monoclinic AuBiNa₄S₄ in #12, -2.4% uniaxial strain along [010]
functional: PBEsol
volume: 24 Å³/atom

trigonal CdHgTe₂ in #156, -0.5% uniaxial strain along [11-20]
functional: Stillinger-Weber (force field)
volume: 34 Å³/atom

rhombohedral alumina (Al₂O₃) in #160
functional: GW (G₀W₀@PBEsol)
theoretical band gap: 6.4 eV
observed: Al2O3 (α (sapphire), R-3c): band gap 8.8 eV

rhombohedral B₂InS₆Sc in #148
functional: r2SCAN
energy of formation: -0.9 eV/atom

hexagonal molybdenum mononitride (MoN) in #186, at 10 GPa, started as wurtzite
functional: PBE
volume: 11 Å³/atom

monoclinic Ge₂Ni₃PtSi₂ in #6, -1% uniaxial strain along [010]
functional: SevenNet-0 (machine-learned potential)
volume: 14 Å³/atom

Ge3Si3C2 in P3m1
functional: PET-OMAD-S (machine-learned potential)
energy of formation: 0.9 eV/atom

L10 NiZn, -2.4% biaxial strain in the (001) plane
functional: PBE
volume: 12 Å³/atom
observed: unstrained NiZn (P4/mmm): volume 12.19 Å³/atom (diffraction)

L12 Au₃Ni in #221, at 6 GPa
functional: EAM (force field)
volume: 15 Å³/atom

Cl₆FeSc, 2D sheet
functional: PBEsol
electron affinity: 6.6 eV

In2Te5 in I4/m
functional: PBE
energy of formation: -0.2 eV/atom
observed: In2Te5 (phase not stated): formation enthalpy -175.3 kJ/mol (298.15 K)

tetragonal CLLC (Cs₂LiLaCl₆) in #123, -3% biaxial strain in the (001) plane
functional: PBE
energy relative to the unstrained cell: 9.355 meV/atom
mean in-plane stress, positive in tension: -1.371 GPa

HfWSSe3 in P3m1
functional: rev-vdW-DF2
volume: 22 Å³/atom

γ-copper(I) iodide in #216
functional: HSE06
theoretical smallest direct gap: 2.272 eV
observed: band gap 2.95 eV (298 K)

orthorhombic Al₂MgMn₂Nd₅ in #63
functional: PBE
lattice constant a: 14.41 Å
lattice constant b: 7.013 Å
lattice constant c: 10.44 Å

orthorhombic C₄Mg₃Ru in #71
functional: r2SCAN
density of states within about 0.2 eV of the Fermi level: 0.355 states/eV per atom